Task: estimate the hybrid DFT (HSE06) result for KTaSe3 in Cmc21, no. 36.
Answer: V/N 29.3 Å3/atom

Task: estimate the DFT (PBE) result for CsCrBr4 in C2/c, no. 15.
Answer: magnetic moment per atom 0.50 Bohr magnetons per atom

Q: What does DFT (r2SCAN) give for NaLiO in P4/nmm, no. 129?
A: The V/N is 9.9 Å3/atom.

Q: What does DFT (r2SCAN) give for Ba2Pd4GaSn in Pmm2, no. 25?
A: The density ρ is 7.44 g cm⁻³, the E_hull (compound itself excluded from the hull) is 17 meV per atom, the E_coh per atom is 4.06 eV/atom and the DOS at the Fermi level is 0.38 per eV per atom.

Q: What does r2SCAN+rVV10 give for NbReS2Br2 in Imm2, no. 44?
A: The density ρ is 6.65 g cm⁻³, the E_hull (compound itself excluded from the hull) is 78 meV per atom and the E_coh per atom is 4.87 eV/atom.

Task: estimate the DFT (r2SCAN) result for zinc-blende LiBr.
Answer: V/N 25.0 Å3/atom
As measured, LiBr (Fm-3m) has a volume of 20.81 Å³/atom (diffraction).

Q: What does hybrid DFT (HSE06) give for LuZn3GaO6 in R3m, no. 160?
A: The computed min. direct gap is 3.27 eV, the density ρ is 6.73 g cm⁻³ and the E_hull (compound itself excluded from the hull) is 23 meV per atom.

Q: What does DFT (r2SCAN) give for Ta4NiSi in P4/mcc?
A: The G-modulus is 133 GPa and the Young's modulus E is 335 GPa.

Q: What does r2SCAN+rVV10 give for CsAgCl3 in I4/mmm, no. 139?
A: The formation enthalpy is -1.41 eV/atom.

Q: What does the Hubbard-I limit (on PBEsol, with multiplets scaled to measurement) give for Yb2O3 in C2/m?
A: The mean lanthanide oxidation state in the Hubbard-I limit is 3 and the valence-band-to-4f charge-transfer energy is 4.1 eV.

Task: estimate the DFT (r2SCAN) result for KGaGeS4 in Ama2.
Answer: formation enthalpy -0.92 eV/atom

Q: What does DFT (PBE) give for LiErPtSn in P63mc?
A: The formation enthalpy is -0.80 eV/atom.

Task: estimate the r2SCAN fit to orders result for Fe2O(PO4) in I41md, no. 109 (transition: Néel).
Answer: Néel temperature in the mean-field approximation from a fit to the energies of magnetic configurations 970 K, θCW (fit to energies of magnetic configurations) 365 K, width of the magnon spectrum from mapping the energies of magnetic orders onto a spin model 237 meV and spin-wave speed c from a spin model fitted to the energies of magnetic orderings 16.5 km s⁻¹

Q: What does DFT (r2SCAN) give for Rb2AgF5 in F222, no. 22?
A: The V/N is 19.3 Å3/atom.

Task: estimate the DFT (r2SCAN) result for WMn2Co4Si in P4/mmm, no. 123.
Answer: magnetic moment per atom 1.49 Bohr magnetons per atom

Task: estimate the DFT (r2SCAN) result for LaWO3N in Ima2, no. 46.
Answer: density ρ 6.47 g cm⁻³, E_hull (compound itself excluded from the hull) 43 meV per atom and E_coh per atom 6.73 eV/atom